We ran BEEF-vdW on monoclinic CCl3F3Sn (C2/m) and found that its computed minimum direct energy gap is 4.024 eV.
We ran HSE on cubic Li3GaN2 (Ia-3) (-2% biaxial strain in the (110) plane) and found that its computed minimum direct energy gap is 3.721 eV and its m_h* (harmonic average over directions) is 0.715 m_e. Measurements on unstrained Li3GaN2 (cubic, Ia-3) find a band gap of 4.15 eV.
When tetragonal Cs2PbCl5Br (I4mm) is calculated with r²SCAN, the computed minimum direct energy gap is 1.348 eV.
When SrCdH4F8 (F222) is calculated with DD-PBE0, the computed minimum direct energy gap is 11.35 eV.
We ran GGA-PBEsol on monoclinic In2SnCl4 (C2/m) and found that its computed minimum direct energy gap is 2.076 eV.
When rhombohedral K2O (R-3m) (on the lattice of Tl2O) is calculated with HSE06+D3(BJ), the computed minimum direct energy gap is 0.682 eV.
When ZnGa2SnO6 (R3) (+1% uniaxial strain along [11-20]) is calculated with DSH, the computed minimum direct energy gap is 4.790 eV.
We ran r²SCAN on monoclinic Cd3Zn2STe4 (Cm) (at 1 GPa) and found that its computed minimum direct energy gap is 1.262 eV.
We ran DD-PBE0 on Cs2YScSe4 (P-3m1) (on the lattice of Cs2YScS4) and found that its computed minimum direct energy gap is 3.128 eV.
We ran TPSS on low cristobalite (SiO2) (+4.5% shear strain between [001] and [100]) (remark: doubtful: the cell may not be fully relaxed) and found that its computed minimum direct energy gap is 6.094 eV. In the lab, unstrained SiO2 (P42/mnm) shows an optical gap of 8.75 eV (single crystal, 290 K, optical absorption threshold).
We ran HSE06+D3 on triclinic H3Se2 (P1) and found that its computed minimum direct energy gap is 4.139 eV.
When rhombohedral BiAlO3 (R3c) (-1% biaxial strain in the (10-10) plane) is calculated with GW (G0W0 from HSE06), the computed minimum direct energy gap is 4.312 eV.